First-principles data

Calculations on orthorhombic NbMo2VO8 in Pmmm, no. 47 with PBEsol (remark: doubtful) yield a cell volume per atom of 11 Å^3/atom.

With PBEsol, we obtain for akimotoite (MgSiO3) in R-3, no. 148 (-1% (0001) biaxial strain) a cell volume per atom of 9 Å^3/atom. As measured, unstrained MgSiO3 (R-3) has a volume of 8.75 Å³/atom (diffraction).

Calculations on tetragonal HfZr2CN2 in I4/mmm, no. 139 with WC yield a density of electronic states g(E) within roughly 0.2 eV on either side of the Fermi level of 0.264 states/eV per atom.

Calculations on monoclinic ordered Ge1.5Si1.5N4 in C2, no. 5 (ε_biax = +4.5% in the (100) plane, all other strains zero) with PBEsol (remark: doubtful) yield a directional harmonic mean hole mass ⟨1/m_h*⟩⁻¹ of 1.408 mₑ.

Calculations on tetragonal ordered In0.2Ga0.8As0.4Sb0.6 in I-4m2, no. 119 with PBEsol yield a heat of formation of -0.1 eV per atom.

Calculations on a 2D form of VSSe with PBE yield a magnetization M of 0.3 μB/atom.

With LDA, we obtain for AlB2N3 in Fmm2 (at 1.5 GPa) a theoretical smallest direct gap of 2.112 eV.

With r2SCAN+D4, we obtain for a 2D form of ordered In0.5Ga0.5S0.5Se0.5 (remark: doubtful) a conduction band minimum below the vacuum level of 4.3 eV.